Relaxed structures from a DFT study of Cu on Mo's site in MoS2 (R3m)

They can include metastable forms and reference structures, such as a clean host or a free molecule. Learned potentials proposed many of the starting structures, and made any amorphous part.

A periodic cell (CuMo15S32, charge +3), relaxed in DD-RSH-CAM:
48
Lattice="6.3508 -3.6667 -6.1949 0 7.3333 -6.1949 6.3508 3.6667 6.1949" pbc="T T T"
S 6.371 -1.666 -7.804
S 1.717 6.364 -7.778
S 4.827 6.406 -7.754
S 4.76 0.966 -7.741
S 7.977 0.985 -7.742
S 3.202 3.657 -7.734
S 6.364 3.68 -7.731
S 9.521 3.667 -7.72
S 7.914 6.405 -7.742
S 11.125 6.432 -7.57
Mo 4.774 -0.852 -6.215
Mo 7.948 -0.837 -6.224
Mo 6.364 1.854 -6.198
Mo 11.062 4.536 -6.158
Mo 1.647 4.561 -6.187
Mo 4.785 4.588 -6.193
Mo 7.938 4.592 -6.179
Mo 3.255 7.294 -6.223
Mo 9.437 7.299 -6.172
S 6.348 -1.772 -4.71
S 4.761 0.946 -4.668
S 7.96 0.944 -4.66
S 3.204 3.647 -4.656
S 1.633 6.383 -4.693
S 9.498 3.645 -4.618
S 6.354 3.671 -4.647
S 10.965 6.332 -4.606
S 4.79 6.415 -4.64
S 7.891 6.407 -4.608
S 3.184 1.84 -1.551
S 6.361 1.84 -1.547
S 9.544 1.821 -1.531
S 4.785 4.584 -1.538
S 7.929 4.574 -1.543
S 6.354 7.349 -1.515
Cu 0.322 0.208 -0.124
Mo 6.36 0.016 0.01
Mo 4.774 2.748 -0.007
Mo 7.946 2.744 -0.002
Mo 3.205 5.504 0.013
Mo 6.363 5.502 0.007
Mo 9.516 5.495 -0.005
S 3.166 1.83 1.506
S 6.353 1.848 1.548
S 9.55 1.836 1.53
S 4.788 4.567 1.548
S 7.939 4.571 1.546
S 6.36 7.335 1.547

A periodic cell (CuMo15S32, charge -1), relaxed in DD-RSH-CAM with forces of up to 0.11 eV/Å left:
48
Lattice="6.3508 -3.6667 -6.1949 0 7.3333 -6.1949 6.3508 3.6667 6.1949" pbc="T T T"
S 6.35 -1.632 -7.786
S 4.759 1.003 -7.766
S 7.944 1.002 -7.766
S 3.188 3.677 -7.753
S 9.518 3.681 -7.753
S 6.352 3.713 -7.747
S 1.546 6.418 -7.608
S 11.162 6.431 -7.614
Mo 4.789 -0.822 -6.239
Mo 7.909 -0.823 -6.239
Mo 3.19 1.863 -6.208
Mo 6.353 1.888 -6.218
Mo 9.516 1.863 -6.209
Mo 1.631 4.484 -6.168
Mo 4.766 4.599 -6.201
Mo 7.941 4.6 -6.202
Mo 3.229 7.332 -6.191
S 6.349 -1.71 -4.744
S 4.771 0.973 -4.676
S 7.933 0.973 -4.677
S 6.354 3.698 -4.667
S 4.785 6.42 -4.652
S 7.925 6.422 -4.653
S 3.22 3.647 -4.632
S 9.487 3.65 -4.634
S 1.663 6.34 -4.622
S 11.059 6.346 -4.633
S 4.771 -0.912 -1.548
S 7.934 -0.911 -1.548
S 3.145 1.824 -1.543
S 6.349 1.839 -1.543
S 9.552 1.829 -1.546
S 4.756 4.583 -1.539
S 7.946 4.584 -1.538
S 6.351 7.308 -1.515
Mo 6.353 0.002 -0.011
Mo 9.479 0.006 -0.001
Mo 4.744 2.747 -0.018
Mo 7.957 2.748 -0.018
Mo 6.351 5.477 0.001
Mo 4.728 8.155 0.027
Cu 6.358 10.464 0.124
S 3.135 1.843 1.504
S 6.351 1.845 1.511
S 9.565 1.845 1.503
S 4.747 4.57 1.522
S 7.955 4.571 1.522
S 6.351 7.283 1.543

A periodic cell (CuMo15S32, charge -1, net moment 2 μB), relaxed in DD-RSH-CAM with forces of up to 0.21 eV/Å left:
48
Lattice="6.3508 -3.6667 -6.1949 0 7.3333 -6.1949 6.3508 3.6667 6.1949" pbc="T T T"
S 6.352 -1.672 -7.772
S 4.758 0.971 -7.747
S 7.946 0.972 -7.747
S 3.198 3.662 -7.741
S 6.351 3.68 -7.749
S 9.505 3.661 -7.741
S 1.651 6.395 -7.71
S 4.794 6.41 -7.747
S 7.91 6.41 -7.748
S 11.052 6.392 -7.712
Mo 4.784 -0.84 -6.215
Mo 7.923 -0.84 -6.215
Mo 3.178 1.845 -6.2
Mo 6.353 1.865 -6.207
Mo 1.646 4.545 -6.188
Mo 11.059 4.545 -6.189
Mo 4.784 4.583 -6.201
Mo 7.921 4.582 -6.201
Mo 3.245 7.299 -6.191
Mo 9.46 7.298 -6.193
S 6.353 -1.709 -4.677
S 4.764 0.96 -4.665
S 7.941 0.96 -4.666
S 3.212 3.65 -4.65
S 6.353 3.674 -4.658
S 9.493 3.651 -4.651
S 1.686 6.376 -4.636
S 4.804 6.407 -4.647
S 7.901 6.407 -4.647
S 11.018 6.376 -4.636
S 3.147 1.836 -1.525
S 6.352 1.84 -1.541
S 9.557 1.837 -1.525
S 4.771 4.581 -1.537
S 7.934 4.582 -1.537
S 6.352 7.35 -1.518
Mo 6.353 0.005 -0.006
Mo 4.762 2.749 -0.005
Mo 7.944 2.749 -0.005
Mo 3.177 5.512 -0.006
Mo 6.353 5.502 0.001
Cu 6.352 10.648 0.057
S 3.139 1.845 1.51
S 6.353 1.84 1.532
S 9.566 1.844 1.51
S 4.767 4.579 1.533
S 7.938 4.579 1.533
S 6.352 7.343 1.526

A periodic cell (CuMo15S32, charge -1, net moment 4 μB), relaxed in DD-RSH-CAM with forces of up to 0.11 eV/Å left:
48
Lattice="6.3508 -3.6667 -6.1949 0 7.3333 -6.1949 6.3508 3.6667 6.1949" pbc="T T T"
S 6.349 -1.669 -7.801
S 4.754 0.974 -7.758
S 7.945 0.978 -7.76
S 3.196 3.663 -7.737
S 6.352 3.684 -7.749
S 9.506 3.67 -7.742
S 1.638 6.398 -7.688
S 4.789 6.408 -7.746
S 7.918 6.412 -7.746
S 11.087 6.408 -7.679
Mo 4.772 -0.851 -6.242
Mo 7.924 -0.842 -6.237
Mo 3.181 1.841 -6.203
Mo 9.523 1.847 -6.205
Mo 6.352 1.862 -6.215
Mo 1.659 4.542 -6.174
Mo 4.783 4.583 -6.198
Mo 7.924 4.585 -6.199
Mo 11.045 4.551 -6.176
Mo 3.252 7.306 -6.186
Mo 9.458 7.32 -6.189
S 6.356 -1.754 -4.726
S 4.768 0.94 -4.676
S 7.935 0.949 -4.674
S 6.353 3.67 -4.66
S 3.222 3.638 -4.643
S 9.483 3.643 -4.643
S 1.716 6.353 -4.604
S 4.807 6.408 -4.646
S 7.904 6.412 -4.648
S 11.011 6.365 -4.613
S 3.158 1.823 -1.534
S 6.347 1.839 -1.544
S 9.536 1.836 -1.541
S 4.769 4.591 -1.54
S 7.928 4.591 -1.539
S 6.353 7.362 -1.504
Mo 6.352 0.001 -0.008
Mo 4.758 2.756 -0.011
Mo 7.94 2.754 -0.011
Mo 6.349 5.506 0.005
Cu 6.369 10.666 0.116
S 3.143 1.844 1.504
S 6.348 1.841 1.524
S 9.556 1.853 1.504
S 4.76 4.582 1.532
S 7.937 4.581 1.532
S 6.352 7.346 1.533

A periodic cell (CuMo15S32, charge +1, net moment 4 μB), relaxed in DD-RSH-CAM with forces of up to 0.30 eV/Å left:
48
Lattice="6.3508 -3.6667 -6.1949 0 7.3333 -6.1949 6.3508 3.6667 6.1949" pbc="T T T"
S 4.75 0.958 -7.758
S 7.939 0.956 -7.751
S 4.794 6.391 -7.764
S 6.319 -1.731 -7.746
S 6.359 3.67 -7.747
S 1.658 6.345 -7.745
S 11.124 6.422 -7.686
Mo 7.903 -0.844 -6.21
Mo 6.35 1.847 -6.209
Mo 4.776 4.576 -6.212
Mo 7.943 4.587 -6.212
Mo 3.234 7.258 -6.213
S 6.319 -1.737 -4.681
S 4.75 0.954 -4.662
S 7.941 0.955 -4.666
S 3.203 3.637 -4.659
S 6.36 3.672 -4.674
S 9.517 3.664 -4.661
S 1.657 6.343 -4.683
S 4.795 6.391 -4.657
S 7.922 6.409 -4.66
S 11.124 6.423 -4.733
S 7.921 -0.924 -1.568
S 6.327 1.829 -1.556
S 4.751 4.563 -1.552
S 7.922 4.571 -1.551
S 3.166 7.329 -1.564
S 9.557 7.301 -1.569
S 3.128 1.809 -1.537
S 9.508 1.842 -1.548
S 6.348 7.313 -1.547
Mo 6.341 -0.004 -0.016
Mo 9.459 -0.001 -0.018
Cu 0.22 0.141 -0.023
Mo 4.74 2.731 -0.016
Mo 7.916 2.742 -0.015
Mo 11.07 2.823 -0.018
Mo 3.176 5.501 -0.015
Mo 6.34 5.479 -0.015
Mo 9.52 5.495 -0.015
Mo 4.736 8.198 -0.017
Mo 7.988 8.175 -0.02
S 3.131 1.808 1.506
S 6.326 1.828 1.525
S 9.511 1.842 1.514
S 4.752 4.561 1.523
S 7.922 4.57 1.524
S 6.35 7.316 1.512

A periodic cell (CuMo15S32, charge -2, net moment 3 μB), relaxed in DD-RSH-CAM with forces of up to 0.13 eV/Å left:
48
Lattice="6.3508 -3.6667 -6.1949 0 7.3333 -6.1949 6.3508 3.6667 6.1949" pbc="T T T"
S 6.356 -1.689 -7.784
S 4.762 0.968 -7.761
S 7.946 0.967 -7.762
S 3.209 3.665 -7.746
S 6.352 3.682 -7.749
S 9.494 3.662 -7.747
S 1.624 6.404 -7.681
S 11.075 6.395 -7.684
Mo 4.78 -0.852 -6.236
Mo 7.944 -0.852 -6.234
Mo 3.193 1.845 -6.205
Mo 9.515 1.846 -6.205
Mo 6.354 1.857 -6.215
Mo 11.02 4.547 -6.179
Mo 1.686 4.552 -6.178
Mo 4.784 4.585 -6.201
Mo 7.922 4.584 -6.201
Mo 6.355 7.323 -6.203
Mo 9.446 7.328 -6.188
S 6.357 -1.775 -4.737
S 4.774 0.941 -4.671
S 7.936 0.941 -4.671
S 6.353 3.669 -4.664
S 3.233 3.64 -4.642
S 9.472 3.638 -4.641
S 1.703 6.363 -4.613
S 4.803 6.415 -4.649
S 7.902 6.412 -4.646
S 10.999 6.355 -4.613
S 4.785 -0.916 -1.551
S 7.918 -0.92 -1.554
S 3.175 1.836 -1.539
S 6.356 1.839 -1.536
S 9.542 1.833 -1.537
S 4.773 4.6 -1.537
S 7.935 4.598 -1.537
S 6.354 7.379 -1.497
Mo 3.26 0.007 0.008
Mo 4.764 2.762 -0.01
Mo 7.95 2.76 -0.01
Mo 6.356 5.515 0.004
Cu 6.349 10.653 0.113
S 6.357 1.84 1.518
S 3.16 1.856 1.512
S 9.559 1.852 1.508
S 4.765 4.593 1.529
S 7.945 4.59 1.53
S 6.355 7.368 1.521

A periodic cell (CuMo15S32, net moment 3 μB), relaxed in DD-RSH-CAM with forces of up to 0.17 eV/Å left:
48
Lattice="6.3508 -3.6667 -6.1949 0 7.3333 -6.1949 6.3508 3.6667 6.1949" pbc="T T T"
S 6.334 -1.676 -7.812
S 7.944 0.991 -7.77
S 6.361 3.671 -7.752
S 1.721 6.325 -7.823
S 4.828 6.384 -7.781
S 9.529 3.682 -7.719
S 7.951 6.41 -7.717
S 11.143 6.43 -7.634
Mo 7.9 -0.829 -6.251
Mo 3.246 7.247 -6.258
Mo 6.343 1.85 -6.219
Mo 4.777 4.575 -6.219
Mo 7.925 4.574 -6.19
Mo 11.072 4.571 -6.136
Mo 9.498 7.311 -6.144
S 6.339 -1.777 -4.738
S 4.754 0.942 -4.67
S 7.931 0.942 -4.681
S 3.191 3.65 -4.672
S 6.337 3.66 -4.668
S 1.617 6.39 -4.75
S 4.775 6.392 -4.668
S 9.484 3.629 -4.641
S 7.895 6.403 -4.642
S 10.983 6.326 -4.548
S 3.146 1.82 -1.565
S 6.346 1.825 -1.551
S 11.092 4.618 -1.568
S 9.548 7.295 -1.568
S 9.514 1.812 -1.518
S 4.758 4.575 -1.549
S 7.917 4.568 -1.537
S 6.316 7.334 -1.518
Cu 0.321 0.189 -0.177
Mo 6.338 -0.003 -0.01
Mo 4.748 2.734 -0.027
Mo 7.921 2.736 0.001
Mo 11.076 2.812 -0.027
Mo 3.17 5.5 -0.011
Mo 6.333 5.487 0
Mo 9.523 5.497 -0.016
Mo 7.971 8.183 -0.033
S 3.119 1.8 1.463
S 6.319 1.827 1.53
S 9.53 1.85 1.536
S 4.747 4.554 1.527
S 7.926 4.572 1.532
S 6.359 7.325 1.534
